First-principles data

Ga2AsSb (Pmm2) / PBEsol / elastic Debye temperature: 285.7 K
Sr3Bi2O4Te2 (R-3m) / HSE06+D3(BJ) / mean electron effective mass: 0.47 m_e
TiN2O6F2 (P-3) / r2SCAN+D3(BJ) / computed band gap: 3.00 eV
ordered Zn0.5Cd0.5S (P-4m2) / Stillinger-Weber (force field) / volume: 22.2 Å³/atom
CdGeSe2 (P4/mmm) / SevenNet-0 (machine-learned potential) / volume: 23.2 Å³/atom
VPbO2 (R-3m), -2% uniaxial strain along [11-20] / r2SCAN (remark: doubtful: the cells may be in different spin or electronic states, so their differences needn't come from the stated change) / lowest optical phonon at the zone centre (negative if imaginary): 32.36 cm⁻¹
AuAg2Zn (P4/mmm), on the lattice of AuCu2Zn / LDA / density of states within about 0.2 eV of the Fermi level: 0.268 states/eV per atom / mean Fermi velocity: 10.13 10⁵ m/s
Ru3Zn2Si (P2/m) / mBEEF / density of states within about 0.4 eV of the Fermi level: 0.881 states/eV per atom
Ba2MgAl2O6 (R-3m) / PBEsol (remark: doubtful: the cell is unstable against strain in DFT) / elastic constant C11: 207.3 GPa / elastic constant C12: 73.47 GPa / elastic constant C13: 27.84 GPa / elastic constant C33: 120.3 GPa / elastic constant C44: -30.52 GPa
Lu2AuZn (Pm) / vdW-DF-cx (remark: doubtful: it includes the strain energy of another functional's geometry) / formation energy: -0.58 eV/atom
D019 Fe3Ga (P63/mmc), +1.6% biaxial strain in the (10-10) plane / HSE06 (remark: doubtful) / volume: 13.3 Å³/atom; vs experiment: unstrained Fe3Ga (Pm-3m): volume 12.45 Å³/atom (diffraction)
Pt3O8 (R-3) / PBEsol / density of states within about 0.4 eV of the Fermi level: 0.633 states/eV per atom
LiSnAs (P63mc) / HSE06 / computed band gap: 0.00 eV
Cs4Rb2PAs (P-6m2) / LDA / computed band gap: 0.00 eV
CaLaIr (I4mm) / HSE06 / computed band gap: 0.00 eV
HfSiC2 (P3m1), +1% uniaxial strain along [0001], other dimensions held / PBEsol / computed band gap: 1.13 eV
AlBN2 (Pmn21), +2% biaxial strain in the (100) plane / PET-OMAD-S (machine-learned potential) / energy relative to the unstrained cell: 12.02 meV/atom / mean in-plane stress, positive in tension: 11.59 GPa
Nb3S2 (I4/mmm) / HSE06+D3(BJ) / elastic constant C44: 75.34 GPa / Poisson's ratio (Hill average): 0.245
MoRu4Al3 (P4/mmm) / PBEsol / volume: 13.5 Å³/atom
InAl3As2Sb2 (R3m), +1.5% biaxial strain in the (0001) plane / r2SCAN / lowest optical phonon at the zone centre (negative if imaginary): 42.78 cm⁻¹
ordered Ge0.25Sn0.75O2 (Pmmm) / PBEsol (remark: doubtful: two programs disagree under PBEsol) / computed band gap: 0.71 eV
PbSbNO2 (Ima2) / PBEsol (remark: doubtful: the gap is so narrow that the bands may be inverted) / hole mass (harmonic mean over directions): 0.596 m_e
ordered Sc0.5In0.5N (R3m) / PBEsol on HSE06 bands with spin–orbit coupling / hole mobility at 300 K (in the basal plane): 39.33 cm²/(V s) / hole mobility at 300 K (along c): 5.130 cm²/(V s) / hole mobility at 300 K (along the stress): 5.130 cm²/(V s) / hole mobility at 300 K (across the stress, on average): 39.33 cm²/(V s)
ordered Sn0.5Ge0.5O2 (I-4m2) / r2SCAN / computed smallest direct gap: 2.700 eV
Au2Ag8InSn (Cm) / N12 / volume: 18.0 Å³/atom
Pt8Pd2ZnHg (I4/mmm) / HSE06 / formation energy: -0.13 eV/atom
Ta2Zr3VN6 (P-6m2) / PET-OMat-S (machine-learned potential) (remark: without LO-TO splitting) / highest zone-center phonon frequency: 646 cm-1
Pb2CuO2F2 (I4/mmm) / SevenNet-l3i5 (machine-learned potential) / lowest optical phonon at the zone centre (negative if imaginary): -43.37 cm⁻¹
rhombohedral aluminium carbide, +2.4% uniaxial strain along [11-20] / PBEsol / computed band gap: 0.92 eV; vs experiment: unstrained Al4C3 (R-3m): band gap 2.3 eV (single crystal, optical absorption)
chalcopyrite copper indium sulfide, +1.5% biaxial strain in the (001) plane / r2SCAN / lattice constant a: 5.604 Å / lattice constant c: 10.91 Å / density: 4.700 g/cm³ / mean distance to the nearest neighbour: 2.364 Å / shortest distance from In to its first shell of neighbours: 2.498 Å / longest distance from In to its first shell of neighbours: 2.498 Å; vs experiment: unstrained CuInS2 (chalcopyrite, I-42d): density 4.75 g/cm³; unstrained CuInS2 (tetragonal, I-42d): a = 5.517, c = 11.05 Å
Mg2HgSeTe2 (Cm) / HSE06 / formation energy: -0.87 eV/atom
ZrGaAl2 (I4/mmm) / r2SCAN / volume: 17.4 Å³/atom